Calculated properties

formula; space group; case; functional; remark; result; experiment
lanthanum aluminate (LaAlO3); Imma; -; PET-OMat-S (machine-learned potential); -; V/N 11.1 Å³ per atom; LaAlO3 (Pm-3m): volume 11.08 Å³/atom (diffraction)
NbPt4Se8Te2; P3m1; -; rVV10; -; "crystal density 8.369 g/cm^3; mean nearest-neighbour (NN) spacing 2.615 angstrom; a 3.822 angstrom; cell parameter along the c axis 27.61 angstrom; avg. NN distance at the Nb site (6 neighbors) 2.777 angstrom"; -
anatase-type tin dioxide; -; -; LDA; -; V/N 13.3 Å³ per atom; SnO2 (P42/mnm): volume 11.91 Å³/atom (diffraction)
AcAgTeO6; P312; -; mBEEF; doubtful: the cells may be in different spin or electronic states, so their differences needn't come from the stated change; ΔH_f -1.67 eV/atom; -
KGdSeS; P2/m; -; HSE; -; ΔH_f -1.99 eV/atom; -
strontium bismuth sulfide SrBi2S4; R-3m; 20% unlike-species pairs, R-3m ordering; LDA; -; near-Fermi-level density of states (DOS, window half-width ≈ 0.4 eV) 0.553 states/eV per atom; -
cadmium magnesium zinc oxide CdMgZn3O5; P1; +2.4% strain along the [010] axis, no transverse cell relaxation; PET-OMAD-S (machine-learned potential); -; "energy relative to the unstrained structure 4.129 meV per atom; uniaxial normal stress (compression negative) 4.384 GPa"; -
Zn4Si3GeO12; P-1; -; HSE; -; theoretical band gap E_g 5.30 eV; -
yttrium nickel aluminum silicide YNiAl4Si2; R-3m; -; GGA-PBEsol; -; "elastic stiffness c33 165.0 GPa; elastic stiffness c44 61.50 GPa; VRH Poisson's ratio 0.248; v_L (polycrystal) 6.912 km/s; speed of sound (shear waves, polycrystal) 4.003 km/s; θ_D from elastic constants 506.5 K"; -
Zr6C2O; P42/mnm; -; CHGNet 0.3.0 (machine-learned potential); -; lowest Γ-point phonon frequency excluding acoustic modes (imaginary reported as negative) -73.29 cm-1; -
C6H6N4O2; P-1; -1.5% biaxial strain parallel to (001); HSE06+D3; -; "maximum distance from N to its first-shell neighbors 1.332 angstrom; lattice strain Δd/d_0 of the (001) planes 1.550 %"; -
intermetallic Ti2Rh2ZnGa; C2/m; -; MS2; -; theoretical band gap E_g 0.00 eV; -